Simulation summary

At the r²SCAN level, ordered HfIn0.8Al0.2 in P4/mmm shows a volume of 20.8 Å³ per atom.

According to r²SCAN, magnesium rhodium palladium boride (Mg2Rh5PdB2) in P4/mbm has a volume of 13.1 Å³ per atom.

According to r²SCAN, ScRhPdAl intermetallic in F-43m has a volume of 15.4 Å³ per atom.

At the r²SCAN level, CoCr2SSe3 in Cm shows a volume of 18.4 Å³ per atom.

According to r²SCAN, La3Rh intermetallic in Pnma has a volume of 31.7 Å³ per atom.

According to r²SCAN, potassium magnesium beryllium selenide (K2MgBe2Se4) in C2/m has a volume of 22.8 Å³ per atom.

At the r²SCAN level, LiGdNiGe in F-43m shows a volume of 15.7 Å³ per atom.

At the r²SCAN level, B10Ba3Br2O17 in C2/c shows a volume of 13.4 Å³ per atom. Measurements on it find a volume of 13.26 Å³/atom (293 K, diffraction).

At the r²SCAN level, AgAu5 intermetallic in Cmmm shows a volume of 17.5 Å³ per atom.

At the r2SCAN+U level, potassium yttrium plutonium oxide (K4YPu3O12) in P-1 shows a volume of 15.4 Å³ per atom.

At the r2SCAN+rVV10 level, AsLa3NS in P2_1/m shows a volume of 27.4 Å³ per atom.

According to r2SCAN+rVV10, cesium strontium iodide (CsSrI3) in Cmcm has a volume of 46.5 Å³ per atom.

According to r²SCAN, La3PtAu3 intermetallic in C2/m has a volume of 26.1 Å³ per atom.

According to r2SCAN+rVV10, C12H17NO2S4 in P-1 has a volume of 9.8 Å³ per atom.

According to r²SCAN, ScNi2In2 intermetallic in P4/nmm has a volume of 18.1 Å³ per atom.

According to r²SCAN, GeMgO8P2 in C2/m has a volume of 10.5 Å³ per atom.

According to r²SCAN, Fe2Pt9Cu intermetallic in P4/mmm has a volume of 14.6 Å³ per atom.

At the r²SCAN level, lanthanum gallium titanium oxide (LaGaTiO5) in C2/c shows a volume of 12.8 Å³ per atom.

At the r²SCAN level, PdPtSn intermetallic in P2_1/m shows a volume of 17.5 Å³ per atom.

According to r2SCAN+U, CrF5SZn in P1 has a volume of 16.1 Å³ per atom.

At the r²SCAN level, Ti3Fe2Rh in P4/mmm shows a volume of 13.7 Å³ per atom.

At the r²SCAN level, Cs4H4Te2O10·10H2O in P-1 shows a volume of 11.3 Å³ per atom.

At the r2SCAN+rVV10 level, NaTlCa2Cl8 in P2/m shows a volume of 26.6 Å³ per atom.

At the r2SCAN+rVV10 level, strontium calcium lanthanum telluride (SrCaLa2Te4) in P2/m shows a volume of 33.9 Å³ per atom.